* InZn2La4(10-11) surface (#166), t_film = 8.9 Å: r²SCAN+SOC density of states within about 0.2 eV of the Fermi energy 0.855 states/eV per atom
* LiNbO3-type ReLiO3(11-20) surface, t_film = 7.6 Å: DFT (PBEsol) density of states within about 0.2 eV of the Fermi energy 0.353 states/eV per atom
* Au6SrGe(11-20) surface (#166), t_film = 17.1 Å: DFT (r2SCAN) density of states within about 0.2 eV of the Fermi energy 0.285 states/eV per atom
* Zr3C (R-3m): DFT (r2SCAN) density of states within about 0.2 eV of the Fermi energy 0.970 states/eV per atom, mean Fermi speed 2.776 10⁵ m/s
* Pd10Mn(001) surface (#12), t_film = 11.8 Å: vdW-DF2 density of states within about 0.2 eV of the Fermi energy 1.667 states/eV per atom, spin polarization P close to the Fermi level 2.70 %, largest atomic spin magnetic moment 3.788 Bohr magnetons
* B2 YAl: DFT-LDA density of states within about 0.2 eV of the Fermi energy 0.363 states/eV per atom, mean Fermi speed 5.361 10⁵ m/s
* Mn2AgAl3 (P4/mmm): MS-B86bl density of states within about 0.2 eV of the Fermi energy 0.355 states/eV per atom, spin polarization P close to the Fermi level -26.96 %, largest atomic spin magnetic moment 2.579 Bohr magnetons
* Bi3AsSe2(010) surface (#15), t_film = 6.9 Å: hybrid DFT (HSE06) (remark: doubtful) density of states within about 0.2 eV of the Fermi energy 0.306 states/eV per atom
* GaZnAu2Sr(100) surface (#119), t_film = 6.4 Å: r²SCAN+D4 (remark: doubtful) density of states within about 0.2 eV of the Fermi energy 0.413 states/eV per atom
* Fe2La2P2N (#12): AM05 density of states within about 0.2 eV of the Fermi energy 0.746 states/eV per atom
* AuPtCa2(110) surface (#123), t_film = 5.0 Å: hybrid DFT (HSE06) (remark: doubtful) density of states within about 0.2 eV of the Fermi energy 0.339 states/eV per atom
* Mn2PrGe2 (#139): hybrid DFT (HSE06) density of states within about 0.2 eV of the Fermi energy 0.321 states/eV per atom, spin polarization P close to the Fermi level -28.75 %, largest atomic spin magnetic moment 3.721 Bohr magnetons [experiment: ordered moment = 3.23 μB (for Mn, 10 K, neutron diffraction)]
* BaRh2Zn2 (I4/mmm): r²SCAN+SOC density of states within about 0.2 eV of the Fermi energy 0.377 states/eV per atom
* Mo2NbSe6 (#8): HSEsol density of states within about 0.2 eV of the Fermi energy 0.305 states/eV per atom
* double perovskite MnCoY2O6(010) surface, t_film = 11.1 Å: DFT (PBEsol) density of states within about 0.2 eV of the Fermi energy 0.291 states/eV per atom, spin polarization P close to the Fermi level -20.43 %, largest atomic spin magnetic moment 2.949 Bohr magnetons
* HfLaGe3(11-20) surface (#194), t_film = 12.8 Å: SOGGA density of states within about 0.2 eV of the Fermi energy 0.349 states/eV per atom
* SrAuZnSi2 (I-4m2): r²SCAN+SOC density of states within about 0.2 eV of the Fermi energy 0.223 states/eV per atom
* Ti2VSn (P4/mmm): hybrid DFT (HSE06) density of states within about 0.2 eV of the Fermi energy 0.498 states/eV per atom, mean Fermi speed 4.471 10⁵ m/s
* Ga6Sr(101) surface (#125), t_film = 9.5 Å: hybrid DFT (HSE06) (remark: doubtful) density of states within about 0.2 eV of the Fermi energy 0.304 states/eV per atom
* Hf2Ni3Cu4 (C2/m): DFT (PBEsol) density of states within about 0.2 eV of the Fermi energy 0.452 states/eV per atom, polycrystalline shear modulus in the Voigt-Reuss-Hill approximation 84.26 GPa, VRH Young's modulus 219.1 GPa, Poisson's ratio from the Hill-averaged bulk and shear moduli 0.300, v_L (polycrystal) 5.108 km s⁻¹, polycrystalline shear wave velocity 2.729 km s⁻¹
* GaZnTi (#187): DFT (PBEsol) density of states within about 0.2 eV of the Fermi energy 0.428 states/eV per atom, mean Fermi speed 3.501 10⁵ m/s, polycrystalline shear modulus in the Voigt-Reuss-Hill approximation 86.37 GPa, VRH Young's modulus 210.5 GPa, elastic stiffness constant C11 246.0 GPa, elastic stiffness constant C12 83.03 GPa
* In2Cu3(0001) surface (#164), t_film = 10.8 Å: vdW-DF3-opt1 (remark: doubtful) density of states within about 0.2 eV of the Fermi energy 0.454 states/eV per atom
* Ni3PdCo4(010) surface (#12), t_film = 3.8 Å: DFT (r2SCAN) density of states within about 0.2 eV of the Fermi energy 0.757 states/eV per atom, largest atomic spin magnetic moment 2.146 Bohr magnetons
* GaAgAuSc, slab model of the (110) surface, thickness of about 9 Å, with substitution of the outermost Ag by Zn: DFT (r2SCAN) density of states within about 0.2 eV of the Fermi energy 0.433 states/eV per atom